Fe2 Ga3 [No. 164], double counting: fixed, kelvin: 600; r²SCAN+DMFT at 600 K with a fixed double counting; share of the density of states projected onto magnetic ions at the poorer gap edge in dynamical mean-field theory (0 if there is no gap or a wide band sets it) 0.00 %
ordered In0.2Ga0.8Sb [No. 160]; r²SCAN+rVV10; formation energy from the elements -0.2 eV per atom
LiSr2O2Cl [R-3m]; r²SCAN; shear modulus 19 GPa; Young's modulus of elasticity 51 GPa
Ge1 Mn1 Sc1 [No. 62]; r²SCAN; formation energy from the elements -0.7 eV per atom
InTeS [P21/c]; r²SCAN; optical dielectric constant calculated with r2SCAN 11.01
Li2TeCl6 [P-31m]; r²SCAN+rVV10; volume 23 Å³ per atom
N16 Zr15 [No. 2]; r²SCAN; H adsorption energy (r2SCAN) -0.28 eV
Pt2InSb [P-6m2], (10-10) surface; RPBE; RPBE-calculated adsorption energy E_ads for CO -0.72 eV
Ag5 Au4 Zn2 [No. 10]; r²SCAN; volume 17 Å³ per atom
Na1 Si1 [No. 15]; r²SCAN; net magnetization 0.0 μB/atom
Rh7 Sn1 [No. 225]; r²SCAN; formation energy from the elements -0.1 eV per atom
Ag3 P1 Se4 [No. 31]; r²SCAN; shear modulus 13 GPa; Young's modulus of elasticity 34 GPa
Pt6 Si5 (1 0 -1) [No. 11]; RPBE; E_surf 1.3 J/m²
Ho1 Na2 O8 P1 W1 [No. 73], O vacancy (VO); the study of a defect in DD-RSH-CAM (with r²SCAN's lattice and size correction) (remark: 4f levels left out); DD-RSH-CAM depth of the defect's deepest level from the nearer band edge 3.99 eV; donor ionization energy of the anion vacancy relative to the conduction band edge from DD-RSH-CAM 3.99 eV
Cr1 O6 Pt1 Sb1 [No. 102]; HSE06; formation energy from the elements -1.4 eV per atom
Ca1 Lu2 O4 [No. 62], interstitial Zn atom (Zn_i); the study of a defect (r²SCAN, against HSE06's band edges); energy of formation of the defect with the Fermi energy at the gap centre, in the growth limit that favours it 3.13 eV; energy to form the interstitial from its elemental reservoir at a mid-gap Fermi level 3.13 eV
delafossite CuAlO2 [No. 166]; r²SCAN+rVV10; incompressibility 192 GPa; vs lab value: bulk modulus 200 GPa (high-pressure X-ray diffraction)
Al1 Cd1 In1 O4 [No. 74]; r²SCAN; volume 12 Å³ per atom
Ga2 Ge1 N4 Zn1 [No. 121]; r²SCAN+rVV10; net magnetization 0.0 μB/atom
Ta1 V1 W1 (1 0 3) [No. 74]; r²SCAN; electron work function 4.3 eV
Sb4TeS2 [R-3m]; optB88-vdW; D_calc 5.60 g/cm³; E_compound − E_competing phases 65 meV/atom; density of states at the Fermi level 0.06 per eV per atom
Cd1 Na1 [No. 227]; r²SCAN; incompressibility 26 GPa
ordered Mg0.5Hg0.5Se (1 0 0) [No. 122]; r²SCAN+rVV10; E_surf 0.5 J/m²
Ba2 Mg15 Na2 (12-32) [No. 166]; r²SCAN+rVV10; E_surf 0.7 J/m²
Ca3 Cd1 Fe12 O48 Ti16 [No. 146]; r²SCAN+U; incompressibility 207 GPa
scheelite-type ScVO4 [No. 88], Cu dopant on a Sc site (Cu_Sc); r²SCAN, against HSE06's band edges; donor level below the CBM 2.97 eV; acceptor CTL w.r.t. VBM 1.39 eV; min(ET − EV, EC − ET) for the deepest defect level 1.47 eV
Be1 Pr2 Sb4 [No. 115]; r²SCAN+rVV10; volume 26 Å³ per atom
Kurrol's salt (NaPO3) [P21/c], (10-2) surface; band alignment in G0W0 (on r²SCAN's bands); G₀W₀ ionization energy (IE) of the lowest-energy facet 9.96 eV; G0W0 electron affinity of the most stable surface 0.80 eV
O3 Sc1 Tb1 [No. 62]; r²SCAN; shear modulus 90 GPa; Young's modulus of elasticity 232 GPa
Al1 Mn6 Si1 (1 1 2) [No. 123]; r²SCAN; E_surf 1.8 J/m²
BeGa2Te4 [I-4]; HSE06; computed minimum direct band gap 1.89 eV
HgZnSn2Sb4 [I-4]; r²SCAN+rVV10; elongation of the Wulff shape 1.14; Wulff shape flatness 1; Wulff-averaged surface energy 0.569 J/m²; formation energy of a 5 nm nanoparticle 0.124 eV per atom; Wulff shape sphericity Ψ 0.97